Computed values

[DFT-PBEsol] Zr5HfN6 (C2/m): mean atomic volume = 11.7 Å³ per atom
[PBE+D3] Cd2SSe (P3m1), +3% (11-20) biaxial strain: mean atomic volume = 27.4 Å³ per atom
[SevenNet-0 (machine-learned potential)] Nb2HfPb3O9 (Cmmm), +1.2% (001) biaxial strain: mean atomic volume = 14.3 Å³ per atom
[DFT-PBE] Ru3TaTi2Ge3 (Amm2): ρ = 9.604 g/cm^3, average nearest-neighbor distance = 2.549 Å, lattice parameter a = 3.719 Å, cell parameter along the b axis = 11.32 Å, cell parameter along the c axis = 6.556 Å, average Ru-site bond length (first coordination sphere) = 2.742 Å
[DFT-r2SCAN] monoclinic magnesium wolframate, -1% (010) biaxial strain (remark: doubtful): m_h* (harmonic average over directions) = 3.575 m₀
[DFT-r2SCAN] AuTe2I (Pmma), +2.4% biaxial strain in the (001) plane: lattice parameter a = 13.30 Å, cell parameter along the b axis = 4.192 Å, cell parameter along the c axis = 4.705 Å, ρ = 7.332 g/cm^3, average nearest-neighbor distance = 2.925 Å, distance from iodine to the closest atom in its first coordination shell = 3.500 Å [lab value: AuTe2I (Pmma): a = 12.579, b = 4.056, c = 4.741 Å (diffraction, on the paper's own axes)]
[PET-OMat-S (machine-learned potential)] Ga2AsSb (P-4m2): shear modulus (VRH average) = 31.63 GPa, Hill-averaged Young's modulus = 78.42 GPa, c11 = 98.39 GPa, c12 = 18.18 GPa, c13 = 35.48 GPa, c33 = 76.93 GPa
[DFT-PBE] CuBiSeO (P4/nmm), -0.8% [100] uniaxial strain: E_strained − E_unstrained = 0.504 meV/atom